DFT results

CsLuO2 in #46 by DFT-r2SCAN (remark: without LO-TO splitting) → highest optical phonon frequency at Γ 724 cm⁻¹
B-Ta2O5 in C2/c by DFT-r2SCAN (remark: without LO-TO splitting) → highest optical phonon frequency at Γ 958 cm⁻¹
Ruddlesden-Popper Ba2ZrO4 by DFT-r2SCAN (remark: without LO-TO splitting) → highest optical phonon frequency at Γ 533 cm⁻¹
CsVTeO6 in C2 by DFT-HSE06 (remark: without LO-TO splitting) → highest optical phonon frequency at Γ 1017 cm⁻¹
LaV3O9 in #11 by DFT-r2SCAN (remark: without LO-TO splitting) → highest optical phonon frequency at Γ 994 cm⁻¹
ZnNi(CN)4 in #132 by DFT-r2SCAN (remark: without LO-TO splitting) → highest optical phonon frequency at Γ 2273 cm⁻¹ [measured: highest zone-centre phonon = 2214 cm⁻¹ (powder, Raman spectroscopy)]
TlLuS2 in R-3m by DFT-r2SCAN (remark: without LO-TO splitting) → highest optical phonon frequency at Γ 283 cm⁻¹
K2NbSbO6 in I4/mmm by DFT-HSE06 (remark: without LO-TO splitting) → highest optical phonon frequency at Γ 878 cm⁻¹
LaAgCdP2 in P3m1 by DFT-r2SCAN (remark: without LO-TO splitting) → highest optical phonon frequency at Γ 281 cm⁻¹
Ca2ZnP2 in #59 by DFT-r2SCAN (remark: without LO-TO splitting) → highest optical phonon frequency at Γ 343 cm⁻¹
Ta2O3BrCl3 in #8 by r2SCAN+D4 (remark: without LO-TO splitting) → highest optical phonon frequency at Γ 833 cm⁻¹
LiSCN in #31 by DFT-r2SCAN (remark: without LO-TO splitting) → highest optical phonon frequency at Γ 2051 cm⁻¹
CsCdAsO4 in #9 by DFT-r2SCAN (remark: without LO-TO splitting) → highest optical phonon frequency at Γ 898 cm⁻¹
K2O2 in P-62m by DFT-r2SCAN (remark: without LO-TO splitting) → highest optical phonon frequency at Γ 854 cm⁻¹ [measured: K2O2 (Cmce): highest zone-centre phonon = 762 cm⁻¹ (powder, Raman)]
NaMgAlF6 in #74 by DFT-r2SCAN (remark: without LO-TO splitting) → highest optical phonon frequency at Γ 655 cm⁻¹
BaHAsO3 in P21/m by DFT-r2SCAN (remark: without LO-TO splitting) → highest optical phonon frequency at Γ 3662 cm⁻¹
Hf2N2S in #71 by DFT-r2SCAN (remark: without LO-TO splitting) → highest optical phonon frequency at Γ 680 cm⁻¹
zavaritskite (BiOF) in #129 by DFT-HSE06 (remark: without LO-TO splitting) → highest optical phonon frequency at Γ 546 cm⁻¹
RbAuBr3 in #12 by r2SCAN+rVV10 (remark: without LO-TO splitting) → highest optical phonon frequency at Γ 237 cm⁻¹
Li3AuS2 in Ibam by r2SCAN+rVV10 (remark: without LO-TO splitting) → highest optical phonon frequency at Γ 414 cm⁻¹
WP2H in #166 by r2SCAN+rVV10 (remark: without LO-TO splitting) → highest optical phonon frequency at Γ 2388 cm⁻¹
Zr(SCN)2S in #2 by r2SCAN+rVV10 (remark: without LO-TO splitting) → highest optical phonon frequency at Γ 2102 cm⁻¹
CsCaTaO4 in R-3 by DFT-r2SCAN (remark: without LO-TO splitting) → highest optical phonon frequency at Γ 856 cm⁻¹
Na2Ni3S4 in #166 by DFT-r2SCAN (remark: without LO-TO splitting) → highest optical phonon frequency at Γ 388 cm⁻¹
Cd3Si6P8 in #212 by r2SCAN+rVV10 (remark: without LO-TO splitting) → highest optical phonon frequency at Γ 525 cm⁻¹
CsLuS2 in #166 by r2SCAN+rVV10 (remark: without LO-TO splitting) → highest optical phonon frequency at Γ 289 cm⁻¹
La4O4SeS in #164 by DFT-r2SCAN (remark: without LO-TO splitting) → highest optical phonon frequency at Γ 523 cm⁻¹
HfZrSe4S2 in #6 by r2SCAN+rVV10 (remark: without LO-TO splitting) → highest optical phonon frequency at Γ 339 cm⁻¹
Ta2O3F4 in #83 by DFT-HSE06 (remark: without LO-TO splitting) → highest optical phonon frequency at Γ 935 cm⁻¹
KPdTlAs2 in #63 by r2SCAN+rVV10 (remark: without LO-TO splitting) → highest optical phonon frequency at Γ 276 cm⁻¹
BeThO3 in #11 by r2SCAN+rVV10 (remark: without LO-TO splitting) → highest optical phonon frequency at Γ 1017 cm⁻¹
chalcopyrite CuAlTe2 by r2SCAN+rVV10 (remark: without LO-TO splitting) → highest optical phonon frequency at Γ 323 cm⁻¹